trigonal CoPdFe (space group P-3m1, #164) | MACE-MPA-0 (machine-learned potential) | volume: 13.0 Å³/atom
monoclinic InAlGa2As2Bi2 (space group Pm, #6), [001], [010] shear strain component = +3.6% | GGA-PBEsol | computed bandgap: 0.00 eV
layered Li2MnO3 (space group C2/m, #12) | LDA | computed bandgap: 1.49 eV; vs experimental value: band gap 2.17 eV (powder, diffuse reflectance)
Si (space group I-43m) | Stillinger-Weber (force field) | volume: 22.5 Å³/atom; vs experimental value: Si (Fd-3m): volume 20.02 Å³/atom (298 K, diffraction)
Hf2SnO6 (space group P-3m1) | GGA-PBEsol | formation enthalpy: -2.92 eV/atom
LiScF4 (space group R-3m) | SevenNet-0 (machine-learned potential) | shear modulus (VRH average): 25.25 GPa | isotropic Young's modulus in the Voigt–Reuss–Hill (VRH) scheme: 66.26 GPa | elastic stiffness constant C11: 131.2 GPa | elastic stiffness constant C12: 50.80 GPa | elastic stiffness constant C13: 30.72 GPa | elastic stiffness constant C33: 72.65 GPa
trigonal VSi3C4 (space group P3m1, #156), same cell size and shape as ZrSi3C4 | r²SCAN | maximum atom-resolved spin moment: 0.830 μ_B
rhombohedral Cs4HfPbCl12 (space group R-3m, #166) | PET-OMat-S (machine-learned potential) (remark: without LO-TO splitting) | highest optical phonon frequency at Γ: 313 cm^-1
orthorhombic Ba2TiSnO6 (space group Pmm2, #25), (001)-plane biaxial strain: +1% | rigid-ion Morse (force field) (remark: doubtful) | strain-induced change in total energy: 2.137 meV per atom | half-trace of the in-plane stress tensor (compression negative): 2.498 GPa
tetragonal HfZr3S8 (space group I-42m, #121) | HSE06@PBE | computed bandgap: 1.95 eV
NaMgAs (space group P4/nmm), +0.75% uniaxial strain along [001] | GGA-PBE (remark: doubtful) | ε(0): 18.7
monoclinic LiBiV2O7 (space group C2, #5) | GGA-PBEsol (remark: without LO-TO splitting) | highest optical phonon frequency at Γ: 902 cm^-1
orthorhombic W2MoSi6 (space group C222, #21), uniaxial strain ε = -0.5% along [001] | optB88-vdW | lowest zone-center optical phonon frequency (negative if imaginary): 145.5 cm^-1
trigonal CdHgSeTe (space group P3m1, #156), (0001)-plane biaxial strain: -2% | r²SCAN | a-axis lattice constant: 4.415 Å | unit-cell parameter c: 7.483 Å | ρ_calc: 6.831 g/cc | avg. NN distance r_NN: 2.693 Å | shortest Hg–neighbor distance in the first coordination shell: 2.702 Å | longest Hg bond length in the first coordination shell: 2.822 Å
hexagonal Zr2Fe3Ge (space group P63/mmc, #194) | GGA-PBE | net spin moment: 0.68 Bohr magnetons per atom
B1 SrO, +2% uniaxial deformation along [001], cell otherwise fixed | GW (G0W0@PBE) | computed smallest direct gap: 5.018 eV; vs experimental value: unstrained SrO (NaCl structure, Fm-3m): smallest direct gap 5.79 eV (2 K, at X)
Hf2TiSiO8 (space group I-4m2) | GGA-PBE | ρ_calc: 6.661 g/cc | avg. NN distance r_NN: 1.792 Å | a-axis lattice constant: 6.714 Å | unit-cell parameter c: 6.203 Å | average distance from the Ti site to its 4 nearest neighbors: 1.800 Å
orthorhombic AlTaO4 (space group Cmmm, #65), [100], [001] shear strain component = +1.8% | HSE06@PBE | computed bandgap: 3.74 eV
cubic V3Si | PET-OMat-S (machine-learned potential) (remark: without LO-TO splitting) | highest optical phonon frequency at Γ: 337 cm^-1
KBiHf2O6 (space group Amm2), +0.75% biaxial strain in the (100) plane | GGA-PBEsol | a-axis lattice constant: 8.188 Å | b-axis lattice constant: 5.792 Å | unit-cell parameter c: 5.933 Å | ρ_calc: 8.274 g/cc | avg. NN distance r_NN: 2.130 Å | shortest Hf–neighbor distance in the first coordination shell: 2.010 Å
In2Ga3YN6 (space group P3m1), +0.75% biaxial strain in the (0001) plane | HSE06@PBE | computed bandgap: 1.57 eV
antifluorite K2ReCl6 | SevenNet-l3i5 (machine-learned potential) (remark: not the ground state) | formation enthalpy: -1.32 eV/atom; vs experimental value: formation enthalpy -1333 kJ/mol (solution thermochemistry)
orthorhombic KLaTi2O6 (space group Amm2, #38), uniaxial strain ε = +1% along [100] | GGA-PBEsol | a-axis lattice constant: 7.882 Å | b-axis lattice constant: 5.480 Å | unit-cell parameter c: 5.480 Å | ρ_calc: 5.187 g/cc | avg. NN distance r_NN: 2.090 Å | shortest K–neighbor distance in the first coordination shell: 2.734 Å
hexagonal LiFeN (space group P63mc, #186), uniaxial strain ε = +0.75% along [0001] | vdW-DF-C09 (remark: doubtful: the gap is so narrow that the bands may be crossed or inverted) | computed bandgap: 0.13 eV
normal spinel MgIn2S4 | BLYP | electron effective mass m*: 0.40 m_0
orthorhombic TiMoCo2Si2 (space group Pmc21, #26), at 16 GPa | PET-OMat-S+D3(BJ) (machine-learned potential) | volume: 11.6 Å³/atom
MoSTe (space group P3m1) | HSE06 (remark: doubtful: the step to a band edge, which was taken from another method's bands, may not hold here) | computed bandgap: 0.00 eV
In2GaP2Sb (space group Imm2) | LDA | computed bandgap: 0.29 eV
orthorhombic CuGaAsBr (space group I212121, #24) | MACE-MPA-0 (machine-learned potential) | lowest zone-center optical phonon frequency (negative if imaginary): 15.54 cm^-1
trigonal In2GaNAs2 (space group P3m1, #156) | GGA-PBE | lowest zone-center optical phonon frequency (negative if imaginary): 35.66 cm^-1
tetragonal Pb2ZrTiO6 (space group P4/mmm, #123) | r2SCAN+rVV10 | volume: 13.3 Å³/atom
orthorhombic La2Ag3Cu3Al4 (space group Amm2, #38) | PET-OMAD-S (machine-learned potential) | shear modulus (VRH average): 40.70 GPa | isotropic Young's modulus in the Voigt–Reuss–Hill (VRH) scheme: 106.2 GPa | isotropic Poisson ratio (VRH): 0.305 | polycrystalline longitudinal elastic wave velocity v_l: 4.582 km s⁻¹ | shear sound speed (polycrystalline): 2.428 km s⁻¹ | θ_D^el: 308.1 K